Calculated properties

We ran PET-OMAD-S (machine-learned potential) on GaIrTiCa [#216] and found that its bulk modulus K is 121 GPa. When AlCuAu2Te4 [#39] is calculated with PET-OMat-S (machine-learned potential), the Hill shear modulus is 10.71 GPa, the modulus of elasticity (Hill average) is 30.08 GPa, the highest Γ-point phonon frequency of the simulation cell is 283.0 cm-1, the energy relative to the ordered I-42m structure is 5.137 meV atom⁻¹, the Poisson's ratio ν_H in the Hill approximation is 0.404 and the longitudinal sound velocity v_l (polycrystalline) is 3.076 km/s. We ran PBEsol on CoRu3 [#44] and found that its cell volume per atom is 12.6 Å^3/atom. We ran r²SCAN+D3(BJ) on NbO2 (niobium dioxide) [#42] and found that its electronic density of states near the Fermi level (within about 0.2 eV) is 0.466 states/eV per atom and its Fermi-surface average of v_F is 2.870 10⁵ m/s. We ran PBEsol on cubic lanthanum ferrite [#221] (remark: doubtful) and found that its E_form is -2.49 eV atom⁻¹. Measurements on LaFeO3 (Pnma) find a formation enthalpy of -1351 kJ/mol, or -2.801 eV/atom (compiled experimental thermochemistry). When CaTiF6 (calcium hexafluorotitanate) [#225] (-1% biaxial strain in the (001) plane) is calculated with LDA, the calculated bandgap is 4.88 eV. We ran MACE-MPA-0 (machine-learned potential) on AuZnSb [#186] and found that its E_form is -0.06 eV atom⁻¹. We ran r²SCAN on Sn3Ca4O10 [#139] and found that its m_h* (harmonic average over directions) is 1.199 m₀.